Calculations on Gd6GeTe3Se2 (space group #12) with DFT (r2SCAN) (remark: not the ground state) yield a calculated bandgap energy of 0.00 eV.
Calculations on Ni2PdWGe2 (space group #99) (shear strain of +2.25% between the [110] and [001] directions) with DFT (r2SCAN) yield a calculated bandgap energy of 0.00 eV.
Calculations on InAl5Ag12 (space group #189) with HISS yield a calculated bandgap energy of 0.00 eV.
Calculations on SnPbAl2Rb2 (space group #99) (shear strain of +2.25% between the [110] and [001] directions) with vdW-DF2 yield a calculated bandgap energy of 0.00 eV.
Calculations on alpha-gallium sesquioxide (shear strain of +4.5% between the [11-20] and [1-100] directions) with DFT (PBEsol) yield a calculated bandgap energy of 2.61 eV. Experiment gives unstrained Ga2O3 (α, corundum, R-3c) a band gap of 5.1 eV.
With SCAN+rVV10, we obtain for Bi6Ag2AuPd (space group #3) a calculated bandgap energy of 0.00 eV.
Calculations on Ti2AsPSe8 (space group #12) (-2.4% (001) biaxial strain) with r²SCAN+D3(BJ) yield a calculated bandgap energy of 0.00 eV.
With SG4, we obtain for PtTiS2Se2 (space group #6) (remark: doubtful: the gap is so narrow that the bands may be crossed or inverted) a calculated bandgap energy of 0.11 eV.
With DFT-LDA, we obtain for TaV2Ge2 (space group P4/mbm) a calculated bandgap energy of 0.00 eV.
Calculations on MnP-type IrSi (space group Pnma) (+1% biaxial strain in the (001) plane) with TM yield a calculated bandgap energy of 0.00 eV.
With SCAN, we obtain for TiNi4Au (space group F-43m) (at 7.5 GPa) a calculated bandgap energy of 0.00 eV.
Calculations on CrO2 (chromium(IV) oxide) (space group #160) with r²SCAN+rVV10 (remark: doubtful: the gap is so narrow that the bands may be crossed or inverted) yield a calculated bandgap energy of 0.09 eV.
With TM, we obtain for ordered Mg0.25Cd0.5Hg0.25Te (space group #156) a calculated bandgap energy of 0.69 eV.
With TASK, we obtain for AuNa4I5 (space group #166) a calculated bandgap energy of 2.30 eV.
With hybrid DFT (HSE06), we obtain for TaNb4 (space group C2/m) a calculated bandgap energy of 0.00 eV.
With DFT (PBEsol), we obtain for CoNbGe (space group #62) (+1.5% [001] uniaxial strain) a calculated bandgap energy of 0.00 eV.
Calculations on CoFeB2 (space group #26) with DFT (r2SCAN) yield a calculated bandgap energy of 0.00 eV.
Calculations on BiScPb2O6 (space group #225) (cell parameters taken from Ba2ScBiO6) with DD-r²SCANH yield a calculated bandgap energy of 3.61 eV.
Calculations on In7GaAs4Bi4 (space group Pm) (-1% uniaxial strain along [010]) with DFT (r2SCAN) yield a calculated bandgap energy of 0.00 eV.
With PBEsol+D3(BJ), we obtain for demicheleite-(Br) (BiSBr) (space group Pnma) a calculated bandgap energy of 1.85 eV. Experiment gives it a band gap of 1.95 eV (experimental value quoted from Springer Materials).
Calculations on CsBrF2 (space group #194) (cell parameters taken from CsIF2) with SOGGA11-X yield a calculated bandgap energy of 7.00 eV.
Calculations on Ga2MgGeN4 (space group #121) with DFT (PBEsol) (remark: doubtful: it relaxed to a cell whose proportions differ from the given one's by over 8%) yield a calculated bandgap energy of 2.11 eV.
Calculations on VS2 (space group P42/mnm) (+3.38% shear strain between [001] and [110]) with OFR2 yield a calculated bandgap energy of 0.00 eV.
Calculations on PdScSb2 (space group #129) with hybrid DFT (HSE06) yield a calculated bandgap energy of 0.00 eV.
With DFT (PBEsol), we obtain for CuScSr2O6 (space group #225) (cell parameters taken from Sr2ScAuO6) a calculated bandgap energy of 0.00 eV.
Calculations on In2Sc2YN5 (space group #12) with LAK yield a calculated bandgap energy of 2.01 eV.
Calculations on Pt2TiSe3Te3 (space group #156) with optB88-vdW yield a calculated bandgap energy of 0.00 eV.
With hybrid DFT (HSE06), we obtain for ordered In0.6Al0.2Ga0.2P0.2As0.8 (space group #5) (-4.5% (100) biaxial strain) a calculated bandgap energy of 1.21 eV.
Calculations on Ba2In2O5 (barium indium oxide) (space group #14) with hybrid DFT (HSE06) yield a calculated bandgap energy of 3.40 eV. Measurements on Ba2In2O5 (Ima2) find an optical gap of 2.94 eV (at an unstated temperature, by diffuse reflectance spectroscopy, on a polycrystal).
Calculations on NaH (space group Fm-3m) with HSE06@PBE yield a calculated bandgap energy of 4.85 eV.
With GW (G0W0@r²SCAN), we obtain for SnSi4O9 (space group #5) a calculated bandgap energy of 5.47 eV.
Calculations on La4Mg4N4SO3 (space group #8) (+4.5% (001) biaxial strain) with PBEsol0 yield a calculated bandgap energy of 2.24 eV.